Computed values

We ran GGA-PBE on YAl2N3 (Cm) and found that its computed direct band gap is 2.701 eV.

When double perovskite Ba2MnMoO6 is calculated with GGA-PBE, the atomic volume is 13.8 Å3/atom. Measurements on it find a volume of 13.69 Å³/atom (diffraction).

We ran PBE+D3(BJ) on B1 MgO (remark: doubtful) and found that its ⟨dNN⟩ is 2.104 Å and its avg. NN distance at the Mg site (2 neighbors) is 2.104 Å.

When barium hafnium aluminum carbide (Ba3Hf3Al2C2) (#115) is calculated with GGA-PBE, the atomic volume is 24.8 Å3/atom.